r²SCAN gives Cd2SiO4 [I4/mmm] a low-frequency dielectric constant of 22.9.
r²SCAN gives Li2LuYSe4 [P2/m] a low-frequency dielectric constant of 18.6.
r2SCAN+D3(BJ) predicts that CaC4Se4 [I41/amd] (remark: doubtful) has a low-frequency dielectric constant of 10.1.
r2SCAN+D3(BJ)-ATM predicts that Ti2SiGeO8 [I-4m2] has a low-frequency dielectric constant of 31.4.
PBEsol predicts that NaAlS2 [R3m] has a low-frequency dielectric constant of 11.8.
PBEsol gives vacancy-ordered double perovskite Rb2SnCl6 [Fm-3m] a low-frequency dielectric constant of 7.8.
PBEsol gives Rb2AuBr [R-3m] (in the unit cell of Rb2AuCl) a low-frequency dielectric constant of 5.4.
PBEsol gives Mg2Te3O [P2_1] (remark: doubtful) a low-frequency dielectric constant of 22.7.
r2SCAN+D3(BJ) predicts that Li2SiS3 [Cmc2_1] has a low-frequency dielectric constant of 6.5.
r²SCAN predicts that Cs3AuSeS [R3c] has a low-frequency dielectric constant of 6.8.
PBEsol predicts that Sc4GaN5 [Immm] (remark: doubtful) has a low-frequency dielectric constant of 69.3.
PBEsol predicts that Mg2Sn3O8 [C2/m] has a low-frequency dielectric constant of 9.7.
PBEsol predicts that CuZn2AlSe4 [I-42m] (remark: doubtful) has a low-frequency dielectric constant of 10.4.
PBEsol gives La4S2TeSeH4 [C2/m] ((001)-plane biaxial strain: +2.4%, cell clamped out of plane) a low-frequency dielectric constant of 16.4.
r²SCAN predicts that Mg2V2O7 [C2/m] (-0.5% biaxial strain in the (100) plane) has a low-frequency dielectric constant of 42.0. Experimentally, unstrained Mg2V2O7 (P-1) has a static permittivity of 10.5 (polycrystal, microwave dielectric measurement).
r2SCAN+D3(BJ)-ATM predicts that cubic LaAlO3 has a low-frequency dielectric constant of 30.6. Measurements on LaAlO3 (rhombohedral) find a static permittivity of 24 (microwave frequencies).
PBEsol gives RbSrCO3F [P-6m2] a low-frequency dielectric constant of 7.8.
r²SCAN gives Zn4SeS2Te [I-4] a low-frequency dielectric constant of 9.6.
PBEsol predicts that LiLa2AuO2Te2 [P-4m2] (+1.5% biaxial strain in the (001) plane, other dimensions held) (remark: doubtful) has a low-frequency dielectric constant of 23.2.
LDA predicts that In2SeS [P2/m] (remark: doubtful: it relaxed to a cell whose proportions differ from the given one's by over 8%) has a low-frequency dielectric constant of 23.5.
PBEsol predicts that Zr3TiO8 [P-43m] (-0.8% biaxial strain in the (001) plane) has a low-frequency dielectric constant of 30.8.
r²SCAN predicts that RbMgSbCl6 [P312] has a low-frequency dielectric constant of 9.1.
PBEsol predicts that BaCaOSe [P6_3mc] (in the unit cell of BaCaOS) has a low-frequency dielectric constant of 9.3.
PBEsol gives Ca5S4Se [C2/m] a low-frequency dielectric constant of 11.8.